DFT results

[hybrid DFT (HSE06)] ZnAgKS2 (space group Cmme): theoretical band gap = 2.73 eV
[r²SCAN+rVV10] SrBiO2Cl (space group C2/m): volume = 19.6 Å³ per atom
[DFT (r2SCAN)] ReBiLaO5 (space group C2/m), non-spin-polarized: theoretical least direct gap = 0.79 eV
[r²SCAN+U] TiFeCsO4 (space group Ima2): density = 3.62 g/cm³, energy above competing phases = 23 meV/atom
[r²SCAN+U+rVV10] CrCs2Cl4F2 (space group C2/m): spin polarisation of a current along its best direction = 0.0 %, largest altermagnetic splitting = 0.00 eV, mean altermagnetic splitting = 0.000 eV
[DFT (r2SCAN)] LaAu2Sn (space group R-3m), no spin: shear modulus = 20 GPa, Young's modulus = 56 GPa
[DFT (r2SCAN)] Ir3Ru (space group I4/mmm): bulk modulus = 371 GPa [experiment: Ir0.75Ru0.25 (alloy, Fm-3m): bulk modulus 332 GPa (X-ray diffraction in a diamond anvil cell)]
[r²SCAN+U] cubic FeBaO3 (space group Pm-3m): shear modulus = 94.9 GPa, Young's modulus = 235 GPa